crystal  symmetry  case  theory  remark  volume [Å³ per atom]  observed
BaGaSnH  P3m1  -  MACE-MPA-0 (machine-learned potential)  -  24.3  -
rhombohedral HgO₂Sr  R3̄m  -  r2SCAN  -  20.4  HgO2Sr (P3221): volume = 20.14 Å³/atom (diffraction)
CuAu-ordered AlAs₂Ga  -  -  GFN1-xTB (tight binding)  -  22.8  -
trigonal Ag₂AuCd  P3̄m1  -  PBEsol  -  17.4  -
brucite (H₂MgO₂)  -  -1% [112̄0] uniaxial strain  PBE+rVV10L  -  8.0  unstrained H2MgO2 (P-3m1): volume = 8.15 Å³/atom (diffraction)
C15 Al₂Ca  -  -  vdW-DF-C09  -  21.0  volume = 21.49 Å³/atom (diffraction)
aluminium arsenide  -  (111) biaxial strain, ε = +2%  MS2  -  23.7  unstrained AlAs (F-43m): volume = 22.67 Å³/atom (diffraction)
CsCl-type LaMg  -  -1% [001] uniaxial strain  PBE  -  31.1  unstrained LaMg (Pm-3m): volume = 31.05 Å³/atom (diffraction)
cubic dicopper oxide  Pn3̄m  +0.5% [001] uniaxial strain  rigid-ion Morse (force field)  -  13.0  unstrained Cu2O (Pn-3m): volume = 12.96 Å³/atom (diffraction)
zinc-blende CdTe  F-43m  -  r2SCAN  -  35.3  volume = 34.01 Å³/atom (diffraction)
rock-salt SrO  Fm-3m  -  PBEsol  -  16.8  volume = 17.18 Å³/atom (diffraction)
trigonal MgSSeZn  P3m1  under 3 GPa  MS2  -  21.8  -
trigonal GaGeHSr  P3m1  (0001) biaxial strain, ε = +1%  PBEsol  -  18.8  -
hexagonal As₄ClKO₆  P6/mmm  -  LDA  -  16.7  volume = 17.68 Å³/atom (diffraction)
trigonal N₃VZr₂  P3̄m1  -  r2SCAN  doubtful  10.9  -
cubic C₄Nb₃Ta  Pm3̄m  -  PET-OMAD-S (machine-learned potential)  -  11.0  -
trigonal SSeZn₂  P3m1  -  PBEsol  -  20.7  -
antifluorite Li2S  Fm-3m  at 3 GPa  MS2  -  14.4  Li2S (Fm-3m) at ambient pressure: volume = 15.62 Å³/atom (diffraction)
tetragonal lead titanium oxide  P4mm  (001) biaxial strain, ε = +1.6%  SevenNet-0 (machine-learned potential)  doubtful: it relaxed to a cell whose proportions differ from the given one's by over 8%  14.1  unstrained PbTiO3 (P4mm): volume = 12.67 Å³/atom (158 K, diffraction)
zinc-blende SiGe  F-43m  -1.5% biaxial strain in the (001) plane  Tersoff (force field)  -  20.9  -
CuMgAs  P4/nmm  -  PBEsol  -  16.7  volume = 16.31 Å³/atom (diffraction)
cubic LaZn  Pm3̄m  -  PET-OMAD-S (machine-learned potential)  -  24.9  volume = 26.37 Å³/atom (diffraction)
hcp hafnium metal  P6₃/mmc  -  LDA  -  20.6  volume = 22.38 Å³/atom (diffraction)
stishovite (SiO2)  P42/mnm  +1% uniaxial strain along [100]  RPBE+D3  -  8.0  unstrained SiO2 (P42/mnm): volume = 7.77 Å³/atom (300 K, diffraction)